ordered Cd<sub>0.0625</sub>Zn<sub>0.9375</sub>BeTe<sub>2</sub> (100) (I-4m2)
functional: r2SCAN
surface energy: 0.46 J/m²

Ni<sub>8</sub>Rh<sub>15</sub>ZrO<sub>32</sub> (P1)
functional: r2SCAN+U
theoretical band gap: 0.54 eV

BiInS3 (P21/m)
functional: HSE06
theoretical band gap: 1.97 eV
experimental value: BiInS3 (Pnma): band gap 1.3 eV (film, 500 nm, optical absorption)

Mg<sub>10</sub>Ga<sub>4</sub>H (I222), no spin
functional: r2SCAN
density: 3.05 g/cm³
cohesive energy: 2.15 eV/atom
states at Fermi level: 0.257 per eV per atom